Calculated properties

Li2RaGeSe4 (I-42m)
functional: r2SCAN
cell volume per atom: 26.9 Å³ per atom

Au4Cu2LiZn2 (C2/m)
functional: PBEsol
cell volume per atom: 14.5 Å³ per atom

ordered In0.25Ga0.25Al0.5P (I-42m)
functional: HSE06
cell volume per atom: 21.6 Å³ per atom

MgPd2Ga (Fm-3m)
functional: CHGNet 0.3.0 (machine-learned potential)
cell volume per atom: 15.3 Å³ per atom

CaCu2Al (R-3m)
functional: r2SCAN+D3(BJ)
cell volume per atom: 18.8 Å³ per atom

ZrCoC (P-62m)
functional: r2SCAN
cell volume per atom: 11.4 Å³ per atom

ScAgSn (P6_3mc)
functional: PET-MAD-S 1.6 (machine-learned potential)
cell volume per atom: 21.5 Å³ per atom
expt.: ScAgSn (P-62m): volume = 20.94 Å³/atom (293 K, diffraction)

IrCu (Fddd)
functional: HSE06
cell volume per atom: 13.0 Å³ per atom

YNi2Sb2 (P4/nmm)
functional: PBEsol
cell volume per atom: 18.8 Å³ per atom

AgNbSe3 (Cmcm)
functional: PBEsol
cell volume per atom: 20.4 Å³ per atom

RhPdAgIn (F-43m)
functional: r2SCAN
cell volume per atom: 16.3 Å³ per atom

Os3As2 (P-3m1)
functional: PBEsol
cell volume per atom: 15.3 Å³ per atom

KNaZnO2 (C2/c)
functional: PET-OMat-S (machine-learned potential)
cell volume per atom: 15.7 Å³ per atom
expt.: KNaZnO2 (P21/c): volume = 15.13 Å³/atom (diffraction)

Rb2TcCl2I4 (C2/m)
functional: r2SCAN
cell volume per atom: 36.0 Å³ per atom

SrNi2Ga2 (P4/nmm)
functional: r2SCAN
cell volume per atom: 17.6 Å³ per atom

Sb2Te3 (C2/m)
functional: r2SCAN+D3(BJ)
cell volume per atom: 32.7 Å³ per atom
expt.: Sb2Te3 (R-3m): volume = 31.24 Å³/atom (diffraction)